Benchmark for Ca3ZrSi2O9 (P21/c)

Volume: expt.: 13.05 Å³/atom (diffraction) | calculated: r2SCAN+D3 12.9 Å³/atom; r2SCAN 13.04 Å³/atom; HSEsol 12.76 Å³/atom; B3LYP 13.37 Å³/atom; revPBE 13.75 Å³/atom; HSE06+D3 12.72 Å³/atom; HSE06 13.09 Å³/atom; PBEsol 12.93 Å³/atom; PBE0 13.08 Å³/atom; PBE+D3 13.07 Å³/atom; revPBE+D3 13.09 Å³/atom; PBE 13.4 Å³/atom; LDA 12.49 Å³/atom; r2SCAN0 12.89 Å³/atom
Static dielectric constant: expt.: 10.6 (ceramic, at microwave frequency) | calculated: r2SCAN 11.6; revPBE+D3 12.5; RPBE 14.1; PBE0 11.5; PBE+D3 12.5; r2SCAN0 10.7; B3LYP 11.7; BLYP 13.2; PBE 13.1; LDA 12.4; revPBE 13.8; HSE06 11.5; PBEsol 12.6; r2SCAN+rVV10 11.4
Density: expt.: 3.48 g/cm³ (baghdadite, single crystal, natural, about 11% Ti on Zr site, X-ray density); 3.46 g/cm³ (baghdadite, synthetic) | calculated: r2SCAN 3.49 g/cm³